Calculated properties

- Cs2Zn2AsSb [P-6m2]: WC atomic volume 33 Å³/atom
- YNbP2 [R-3m, #166]: DFT-PBEsol atomic volume 18 Å³/atom
- CaPtAl3 [I4mm, #107]: DFT (LDA) atomic volume 19 Å³/atom
- LiLa2NbO6 [P2_1/c, #14], -0.5% biaxial strain in the (001) plane: DFT (r2SCAN) atomic volume 13 Å³/atom
- W4Rh [I4/m, #87]: hybrid DFT (HSE06) atomic volume 15 Å³/atom
- V2Ru3In [P4/mmm]: DFT-PBEsol atomic volume 14 Å³/atom
- gray tin (tin): DFT (r2SCAN) atomic volume 35 Å³/atom [observed: volume = 34.19 Å³/atom (diffraction)]
- InGa2Al3Sb6 [P3m1, #156]: hybrid DFT (HSE06) atomic volume 30 Å³/atom